Computed values

crystal, symmetry, system, theory, result, measured
Al₃Ir, P6₃/mmc, -, DFT-PBE, electronic DOS in a window of about ±0.2 eV centered on the Fermi energy 0.293 states/eV per atom, -
α-aluminum trihydride, -, (101̄0) in-plane biaxial strain of -1.5%, HSE06@PBE, computed direct band gap 4.048 eV, "unstrained AlH3 (R-3c): optical gap 3.72 eV (powder, UV-vis diffuse reflectance absorption edge)"